Calculated properties

Crystal & Symmetry & Functional & Volume [Å³ per atom] & measured \\
\hline
trigonal GaSrSiH & #156 & GGA-PBE & 19.0 & volume 19.00 Å³/atom (diffraction) \\
tetragonal Cu$_{2}$KRbF$_{6}$ & #97 & r²SCAN & 13.7 & - \\
rhombohedral Ho$_{4}$Ba$_{3}$O$_{9}$ & #155 & HSE & 16.8 & Ho4Ba3O9 (R3): volume 16.86 Å³/atom (diffraction) \\
tetragonal KAlF$_{4}$ (potassium aluminum tetrafluoride) & #123 & r²SCAN & 13.7 & KAlF4 (P4/mbm): volume 13.04 Å³/atom (diffraction) \\
monoclinic TaTlN$_{2}$Br$_{6}$ & #8 & r2SCAN+rVV10 & 27.9 & - \\
Co3F8 & Cmmm & r2SCAN+U & 12.1 & - \\
rhombohedral Mn$_{2}$LiSbO$_{6}$ & #146 & r²SCAN & 10.6 & - \\
C6P2O5 & P321 & r2SCAN+rVV10 & 12.6 & - \\